Computed values

- V4AuC2P [P-6m2]: PBEsol+DMFT largest lasting moment of a d shell in the paramagnet 0.229 μB, largest instantaneous moment of a d shell 1.796 μB, mass enhancement of the quasiparticles 1.216
- AlB2-type magnesium diboride: HSE12 calculated band gap 0.00 eV [observed: band gap 0 eV (a metal, no gap)]
- BaCaPtAl [R3m]: r2SCAN resistivity times mean free path, ρλ (in the basal plane) 14.07 10⁻¹⁶ Ω m², resistivity times mean free path, ρλ (along c) 27.14 10⁻¹⁶ Ω m²
- Ti6HfNb2In3 [Cmmm], -2.4% biaxial strain parallel to (001): PET-OMat-S (machine-learned potential) volume 18.6 Å³/atom
- PtTeO4 [I-4]: MACE-MPA-0 (machine-learned potential) lowest optical phonon at the zone centre (negative if imaginary) 114.7 cm⁻¹
- CuPt-ordered Ga2PAs [R3m]: PBEsol shear modulus (Hill average) 47.92 GPa, Young's modulus (Hill average) 118.9 GPa, elastic constant C11 148.3 GPa, elastic constant C12 44.67 GPa, elastic constant C13 35.71 GPa
- VRuAs [F-43m]: M08-HX calculated smallest direct gap 4.241 eV
- CdZn3Se3Te [P3m1]: WC volume 25.0 Å³/atom
- In2Al2SbAs3 [P-4m2]: HSE06 lattice constant a 4.242 Å, lattice constant c 11.99 Å, density 4.847 g/cm³, mean distance to the nearest neighbour 2.568 Å, shortest distance from As to its first shell of neighbours 2.499 Å, longest distance from As to its first shell of neighbours 2.638 Å
- HgSnSe [Cmme], (001) in-plane biaxial strain of +2%, no out-of-plane cell relaxation: rVV10 (remark: without LO-TO splitting) highest zone-center phonon 146 cm-1
- magnesium cyanamide [P63/mmc]: r2SCAN volume 10.8 Å³/atom
- MoCo [P4/mmm], +1% biaxial strain parallel to (001): BEEF-vdW volume 13.2 Å³/atom
- Mg2La2CuAgP4 [Cm]: MACE-MPA-0 (machine-learned potential) (remark: without LO-TO splitting) highest zone-center phonon 303 cm-1
- Sn4S7Se [R3m]: sX-LDA calculated band gap 1.43 eV
- barium sulfate [I41/amd]: PBEsol formation energy -2.31 eV/atom [observed: BaSO4 (barite, Pnma): formation enthalpy -1473 kJ/mol (298 K)]
- Na2TlInF6 [R3], shear strain of +4.5% between the [0001] and [11-20] directions: PBEsol calculated band gap 3.84 eV
- Y2InN [P63/mmc]: r2SCAN volume 21.2 Å³/atom
- NbBSe [R-3m], uniaxially strained by +1.5% along [1-100], zero transverse strain: rVV10 lowest optical phonon at the zone centre (negative if imaginary) 96.00 cm⁻¹
- BeCdGeO4 [I-4]: PBEsol electron effective mass 0.31 m_e
- TaAg3 [P-6m2]: HSE06 calculated band gap 0.00 eV
- Sc2O2S [P-3m1]: PBEsol volume 13.3 Å³/atom [observed: Sc2O2S (P63/mmc): volume 13.43 Å³/atom (diffraction)]
- K2CdSiTe4 [I-42m]: HLE17 electron effective mass 0.44 m_e
- MgTl2SnS4 [I-42m]: PET-OMAD-S (machine-learned potential) shear modulus (Hill average) 13.89 GPa, Young's modulus (Hill average) 36.30 GPa, elastic constant C11 51.16 GPa, elastic constant C12 14.61 GPa, elastic constant C13 17.05 GPa, elastic constant C33 90.96 GPa
- Ta2Nb2AsN3 [Pmm2]: r2SCAN longest distance from N to its first shell of neighbours 2.315 Å
- Eu2O2S [P-3m1]: HSE06 magnetic moment 2.40 μB/atom
- MgBeSi2P4 [I-4]: LDA transverse speed of sound in a polycrystal 4.435 km/s, elastic Debye temperature 558.5 K
- Ag2InBS4 [I-4]: sX-LDA calculated band gap 1.93 eV
- CsC2 [I4/mmm]: PET-MAD-S 1.6 (machine-learned potential) volume 29.8 Å³/atom
- CaCoF6 [R-3m]: PBEsol+SOC density of states within about 0.2 eV of the Fermi level 0.650 states/eV per atom, largest spin moment on one atom 0.725 μB, largest orbital moment on one atom, in size 0.197 μB
- Rb2SeI6 [Fm-3m]: PBEsol electron effective mass 0.18 m_e
- Ag3AuS2 [R32]: LDA calculated band gap 1.00 eV
- Ag4RhCu [I422]: MS-B86bl density of states within about 0.2 eV of the Fermi level 0.473 states/eV per atom